DFT results

| Crystal | Space group | Case | Functional | Remark | Result | measured |
|---|---|---|---|---|---|---|
| HgIn2SnSe2S4 | No. 141 | - | r2SCAN+rVV10 | - | ρ 5.52 g/cm^3; E_hull (compound itself excluded from the hull) 42 meV per atom; cohesive energy 3.27 eV per atom | - |
| Sc3RuC4(112) slab | No. 71 | - | DFT (PBEsol) | - | specific surface energy 1.78 J m⁻² | - |
| GdGe39SbTe8Se31 | P1 | - | HSE06 hybrid DFT | - | calculated band-gap energy 1.20 eV | - |
| Cs8PdI6 | No. 123 | - | r2SCAN+rVV10 | - | modulus of rigidity 5 GPa; elastic modulus 14 GPa | - |
| Ni3In2Ge | P6/mmm | - | r2SCAN meta-GGA | - | cell volume per atom 16.1 A^3/atom | - |
| Cs3InO3 | No. 14 | - | HSE06 hybrid DFT | - | ΔEf -1.32 eV per atom | - |
| MgCuP | No. 189 | - | DFT (PBEsol) | - | incompressibility 104 GPa | - |
| ScTi2Tc2 | No. 166 | - | r2SCAN meta-GGA | - | ΔEf -0.34 eV per atom | - |
| Th2As2S | Pnma | - | r2SCAN+rVV10 | - | ρ 8.34 g/cm^3; E_hull (compound itself excluded from the hull) 103 meV per atom; cohesive energy 6.07 eV per atom; density of states at the Fermi level 0.08 per eV per atom | - |
| Ir3PtSn4(10-10) slab | No. 194 | slab: large | BEEF-vdW, on RPBE's structures | - | energy of adsorption Ead of hydrogen at the BEEF-vdW level -0.59 eV; energy of adsorption Ead of sulfur at the BEEF-vdW level -1.05 eV; BEEF-vdW adsorption energy of H relative to that of S 0.46 eV | - |
| Pd9Be7Al2 | No. 65 | - | r2SCAN meta-GGA | - | ρ 8.36 g/cm^3; E_hull (compound itself excluded from the hull) 29 meV per atom; cohesive energy 4.55 eV per atom; density of states at the Fermi level 0.26 per eV per atom | - |
| TeO3 | No. 63 | start: r²SCAN | GW (G0W0 from r2SCAN) | - | calculated band-gap energy 3.23 eV | TeO3 (VF3-type rhombohedral (phase I, beta-TeO3), R-3c): band gap = 3.25 eV (powder) |
| Cs2PdAu2(041) slab | No. 64 | - | r2SCAN+rVV10 | - | specific surface energy 0.42 J m⁻² | - |
| CaTa2O6 | Pbcn | - | HSE06 hybrid DFT | - | calculated band-gap energy 6.00 eV | CaTa2O6 (phase not stated): band gap = 4.0 eV |
| Ta3C2(01-15) slab | No. 166 | - | r2SCAN meta-GGA | - | WF 4.01 eV | - |
| Sn7Nb12O44 | P-1 | ion: Cu, by: interstitial, directions: 1 | a search for hops corrected in HSE06 (with a learned potential, which alone relaxed some or all structures) | - | HSE06-calculated migration energy Em of Cu_i along the easiest route 1.84 eV | - |
| Ta3Sn | No. 223 | - | DFT (PBEsol) | - | ΔEf -0.08 eV per atom | - |
| TiNi4Al3 | No. 166 | - | r2SCAN meta-GGA | - | ΔEf -0.64 eV per atom | - |
| LaCoC2 | No. 38 | - | r2SCAN meta-GGA | - | ΔEf -0.28 eV per atom | - |
| NiBe | No. 221 | - | r2SCAN meta-GGA | - | ΔEf -0.46 eV per atom | - |
| FeHfO3 | No. 62 | - | r2SCAN+U | - | ΔEf -2.82 eV per atom | - |
| Na3BO3 | No. 14 | - | G0W0 from r2SCAN | - | calculated G0W0+SOC direct band gap 6.74 eV; calculated G0W0+SOC direct–fundamental gap difference 0.11 eV | - |
| ErGaO3 | P63cm | interstitial H | r2SCAN, against HSE06's band edges | 4f levels left out | donor ionization energy 0.95 eV; acceptor energy level EA measured from the top of the valence band 3.78 eV; depth of the defect's deepest level from the nearer band edge 0.95 eV; formation energy of H_i⁺ at the VBM relative to H2 gas -1.93 eV | - |
| NaLiPt4Al8 | No. 166 | - | r2SCAN meta-GGA | - | ρ 7.26 g/cm^3; E_hull (compound itself excluded from the hull) 45 meV per atom; cohesive energy 4.71 eV per atom; density of states at the Fermi level 0.31 per eV per atom | - |
| TaOsIr2 | P4/mmm | - | r2SCAN meta-GGA | - | mean energy for a set of vacant lattice sites 3.37 eV | - |
| CoNi12Ga2Sb(100) slab | No. 123 | - | r2SCAN meta-GGA | - | specific surface energy 2.19 J m⁻² | - |
| wurtzite-derived CdGeN2 | - | - | r2SCANh | - | ΔEf -0.11 eV per atom | - |
| ScOF | No. 166 | - | r2SCAN+rVV10 | - | incompressibility 173 GPa | - |
| Hf4Nb8TlSi12Sb8Te4 | No. 139 | - | r2SCAN+rVV10 | - | cell volume per atom 19.7 A^3/atom | - |
| Co2FeAl(103) slab | No. 123 | - | r2SCAN meta-GGA | - | specific surface energy 2.62 J m⁻² | - |
| Ba6Al2Se9 | No. 87 | - | r2SCAN+rVV10 | - | cell volume per atom 31.5 A^3/atom | - |
| NiCo3Te8 | No. 10 | - | r2SCAN meta-GGA | - | ΔEf -0.14 eV per atom | - |